* Al3N2As (P3m1): r2SCAN V/N 13.8 A^3/atom
* VSbO5 (P4/nmm): PET-OMat-S+D3(BJ) (machine-learned potential) C44 33.65 GPa, ν_VRH 0.264
* V3AlC2 (P6_3/mmc): r2SCAN basal-plane ρ_e-ph at 300 K 18.81 uOhm cm, 300 K lattice-scattering resistivity along c 58.24 uOhm cm, e-ph coupling constant 0.278, electron mean free path at 300 K 6.673 nm
* Au5Cd (P-62m): r2SCAN V/N 17.9 A^3/atom
* NaVOCl4 (C2): r2SCAN+D3(BJ) (remark: doubtful) directionally averaged hole effective mass (harmonic mean) 2.820 m_0
* B2AsSb (P-4m2), -2.25% strain applied along the [001] axis: DD-r2SCANH theoretical lowest direct bandgap 1.195 eV
* GeS2 (P4_12_12): r2SCAN ρ 3.159 g/cm³, ⟨d_NN⟩ 2.209 Å, a 5.914 Å, c lattice constant 8.219 Å, average S-site bond length (2 nearest neighbors) 2.231 Å [lab value: GeS2 (orthorhombic, Fdd2): density 3.01 g/cm³]
* Ag8InSn3 (Imm2): PBEsol V/N 18.8 A^3/atom
* Ca2MgS3 (P-3m1): SCAN theoretical band gap 2.99 eV
* SnSi2Ge2 (Cm), at 1 GPa: PET-OMAD-S (machine-learned potential) V/N 23.2 A^3/atom
* Cd2HgSnS4 (Pmm2): PET-OMat-S (machine-learned potential) (remark: without LO-TO splitting) highest phonon wavenumber at q = 0 (without LO–TO splitting) 258 cm⁻¹
* Y2GeBr2 (R-3m): r2SCAN+D3(BJ) V/N 28.7 A^3/atom
* Fe3NiB2 (Fmm2): r2SCAN (remark: without LO-TO splitting) highest phonon wavenumber at q = 0 (without LO–TO splitting) 572 cm⁻¹
* fluorite-type LaH2: r2SCAN e-ph coupling constant 0.260, electron mean free path at 300 K 8.125 nm
* TaPd2 (Immm): PBEsol V/N 15.3 A^3/atom [lab value: volume 15.36 Å³/atom (diffraction)]
* ScInN2 (I4_1/amd): PBEsol static k value 45.9